First-principles data

When CuNi2Sn (Fm-3m) is measured, a = 5.934 Å (D0_3).
Task: estimate the r2SCAN meta-GGA result for Heusler CuNi2Sn.
Answer: lattice constant a 5.922 Å, density 9.583 g/cm³, mean distance to the nearest neighbour 2.564 Å and shortest distance from Sn to another atom 2.564 Å

Experiment gives VP4 (C2/c) a = 5.259, b = 10.997, c = 5.879 Å (structure refinement, on the paper's own axes).
Q: What does r2SCAN meta-GGA give for VP4 (space group C2/c)?
A: The lattice constant a is 5.243 Å, the lattice constant b is 10.95 Å, the lattice constant c is 5.841 Å, the density is 3.699 g/cm³, the mean distance to the nearest neighbour is 2.234 Å and the β of the conventional cell is 110.6 °.

Task: estimate the r2SCAN meta-GGA result for orthorhombic BiCoLa4Sb (space group Amm2, orthorhombic).
Answer: lattice constant a 4.837 Å, lattice constant b 5.192 Å, lattice constant c 16.94 Å, density 7.381 g/cm³, mean distance to the nearest neighbour 2.906 Å and shortest distance from La to its first shell of neighbours 2.419 Å

Q: What does HSE06 hybrid DFT give for monoclinic O8P2RbTa (space group C2/m, monoclinic) (+1.5% strain applied along the [001] axis)?
A: The lattice constant a is 8.765 Å, the lattice constant b is 5.215 Å, the lattice constant c is 8.720 Å, the density is 3.805 g/cm³, the mean distance to the nearest neighbour is 1.683 Å and the shortest distance from Ta to its first shell of neighbours is 1.935 Å.

Task: estimate the HSE06+D3 result for tetragonal carbon dioxide (space group P42/mnm, tetragonal) (under 0.5 GPa) (remark: doubtful: two programs disagree under rVV10).
Answer: lattice constant a 4.249 Å

Task: estimate the r2SCAN meta-GGA result for MgV5O12 (space group C2).
Answer: lattice constant a 9.953 Å, lattice constant b 8.943 Å, lattice constant c 5.746 Å, density 3.264 g/cm³, mean distance to the nearest neighbour 1.729 Å and β of the conventional cell 110.5 °

Task: estimate the r2SCAN meta-GGA result for rhombohedral AuBa2Ir (space group R3m, rhombohedral) (+1.2% biaxial strain parallel to (0001)).
Answer: lattice constant a 4.652 Å, lattice constant c 25.30 Å, density 6.977 g/cm³, mean distance to the nearest neighbour 3.018 Å, shortest distance from Au to its first shell of neighbours 2.686 Å and longest distance from Au to its first shell of neighbours 2.686 Å

When AgC2N3 (Pnma) is measured, a = 16.133, b = 3.612, c = 5.983 Å (diffraction, on the paper's own axes).
Task: estimate the r2SCAN meta-GGA result for orthorhombic silver dicyanamide (space group Pnma, orthorhombic).
Answer: lattice constant a 16.05 Å, lattice constant b 3.508 Å, lattice constant c 6.199 Å, density 3.311 g/cm³, mean distance to the nearest neighbour 1.339 Å and shortest distance from C to its first shell of neighbours 1.171 Å

Q: What does DFT (PBEsol) give for cubic Mn4ScTi (space group F-43m, cubic) (spin arrangement: tetrahedral)?
A: The lattice constant a is 6.740 Å, the density is 6.780 g/cm³ and the mean distance to the nearest neighbour is 2.515 Å.

Q: What does DFT (PBE) give for orthorhombic Cr5ErSi3 (space group Cmcm, orthorhombic)?
A: The lattice constant a is 4.055 Å, the lattice constant b is 11.45 Å and the lattice constant c is 11.06 Å.

Task: estimate the r2SCAN meta-GGA result for tetragonal Al2Ga2Lu (space group I4/mmm, tetragonal).
Answer: lattice constant a 4.059 Å, density 6.677 g/cm³, mean distance to the nearest neighbour 2.612 Å, shortest distance from Ga to its first shell of neighbours 2.404 Å and longest distance from Ga to its first shell of neighbours 2.571 Å

Q: What does r2SCAN meta-GGA give for orthorhombic CdO10V4 (space group Amm2, orthorhombic) (+0.75% strain applied along the [001] axis)?
A: The lattice constant a is 11.29 Å, the lattice constant b is 3.603 Å, the lattice constant c is 10.91 Å, the density is 3.563 g/cm³, the mean distance to the nearest neighbour is 1.758 Å and the shortest distance from Cd to its first shell of neighbours is 2.206 Å.

Task: estimate the r2SCAN meta-GGA result for tetragonal C4Cr4Sc (space group I4/m, tetragonal) (under 4 GPa).
Answer: lattice constant a 7.718 Å, lattice constant c 3.045 Å, density 5.510 g/cm³, mean distance to the nearest neighbour 1.949 Å, shortest distance from Cr to its first shell of neighbours 1.881 Å and longest distance from Cr to its first shell of neighbours 1.942 Å

Q: What does r2SCAN meta-GGA give for rhombohedral Pb4Se2SnTe3 (space group R-3m, rhombohedral)?
A: The lattice constant a is 4.498 Å, the lattice constant c is 55.05 Å, the density is 7.686 g/cm³ and the mean distance to the nearest neighbour is 3.163 Å.

Experimentally, C2H6Zn (P21/c) has a = 7.457 Å (single crystal, 150 K, single-crystal X-ray diffraction, on the paper's own axes).
Task: estimate the HSE06+D3 result for C2H6Zn (space group P21/c) (at 2 GPa).
Answer: lattice constant a 3.724 Å, lattice constant c 7.067 Å, density 2.082 g/cm³, mean distance to the nearest neighbour 1.185 Å, shortest distance from C to its first shell of neighbours 1.090 Å and longest distance from C to its first shell of neighbours 1.092 Å

Task: estimate the r2SCAN meta-GGA result for orthorhombic Al4GaSiY2 (space group Amm2, orthorhombic) (-1.5% biaxial strain parallel to (001)).
Answer: lattice constant a 4.485 Å, lattice constant b 6.017 Å, lattice constant c 11.15 Å, density 4.233 g/cm³, mean distance to the nearest neighbour 2.742 Å and shortest distance from Al to its first shell of neighbours 2.603 Å